Computed values

hexagonal SiGe (P6₃mc) | DFT-LDA (remark: without LO-TO splitting) | highest-frequency Γ mode without LO–TO splitting 411 cm^-1 [measured: Si0.5Ge0.5 (diamond-type random alloy, Fd-3m): highest zone-centre phonon 490 cm⁻¹ (film, 300 K, Raman scattering)]
trigonal Y₃SbBi₂ (P3̄m1) | HSE | computed energy gap 0.00 eV
trigonal Ti₃C₂N (P3̄m1) | GGA-PBEsol | intrinsic resistivity at 300 K 12.0 μΩ cm
monoclinic Fe₂NiPd (C2/m) | HSE | atomic volume 13.0 Å³/atom
wurtzite MgSe (P6₃mc), +1.5% biaxial strain in the (11-20) plane | r2SCAN+rVV10 | strain energy E_s 2.695 meV per atom | half-trace of the in-plane stress tensor (compression negative) 1.121 GPa
rhombohedral Hf₂GaN (R3m) | r²SCAN | formation energy from the elements -1.19 eV/atom
Fr2LuAgI6 (Fm-3m) | r²SCAN | formation energy from the elements -1.54 eV/atom
rhombohedral BaMgCu₂ (R3̄m) | r2SCAN+SOC | atomic volume 24.8 Å³/atom
cubic Pt₇Mg (Fm3̄m) | HISS | atomic volume 15.0 Å³/atom
monoclinic AgMnO₂ (C2/m), -2% biaxial strain in the (100) plane | TPSS (remark: not the ground state) | DOS near E_F (about ±0.2 eV) 0.046 states/eV per atom | DOS spin polarization near E_F 60.42 % | largest local magnetic moment (spin contribution) 3.581 Bohr magnetons
rhombohedral Pb₂CdSn₂S₅ (R3̄m), +1.5% biaxial strain in the (0001) plane, other dimensions held | r2SCANh | computed direct gap E_g,dir 0.863 eV | strain energy E_s 4.774 meV per atom | half-trace of the in-plane stress tensor (compression negative) 2.024 GPa
tetragonal Zn₃BN₃ (P4/mmm) | GGA-PBEsol | lowest zone-centre optic mode frequency (negative when imaginary) 77.91 cm^-1
hexagonal TaGeSe₂ (P6̄m2) | PET-MAD-S 1.6 (machine-learned potential) | atomic volume 22.2 Å³/atom
Ag2ZnPbTe4 (I-42m), at 3 GPa | r2SCAN+SOC | atomic volume 31.0 Å³/atom
tetragonal Hf₂Te (I4/mmm), on the lattice of Ti2Te | r²SCAN | computed energy gap 0.00 eV
tetragonal MoNb₆Pd (I4/mmm) | HSE | bulk elastic modulus 203 GPa
Ca2ZnO3 (Immm), on the lattice of Sr2ZnO3 | GGA-PBEsol | lowest zone-centre optic mode frequency (negative when imaginary) -169.0 cm^-1
BaMgAs2 (P-6m2) | LAK (remark: doubtful: it includes the strain energy of another functional's geometry) | formation energy from the elements -0.77 eV/atom
monoclinic BiAlO₃ (Cm) | HSE | mean bond length between the Al site and its 5 nearest neighbours 1.866 angstrom
orthorhombic Ti₂RhAl₅ (Cmmm) | mBEEF | DOS near E_F (about ±0.2 eV) 0.550 states/eV per atom
orthorhombic InGaP₂ (Cmmm) | N12 | computed energy gap 1.30 eV [measured: InGaP2 (phase not stated): band gap 1.8 eV]
cubic NbFeP (F4̄3m), on the lattice of NbFeAs | r²SCAN | computed energy gap 0.77 eV
monoclinic KNaGe₂H₆ (Pm) | PET-MAD-S 1.6 (machine-learned potential) (remark: doubtful: it relaxed to a cell whose proportions differ from the given one's by over 8%) | atomic volume 16.6 Å³/atom
tetragonal LaIrSb (I4₁md) | GGA-PBEsol | in-plane ρλ product 23.43 10⁻¹⁶ Ω m² | bulk resistivity × MFP, c direction 41.48 10⁻¹⁶ Ω m² | ν_VRH 0.365 | longitudinal sound velocity v_l (polycrystalline) 3.885 km s⁻¹ | transverse acoustic velocity v_T in polycrystalline form 1.790 km s⁻¹ | Debye temperature derived from elastic moduli 206.8 K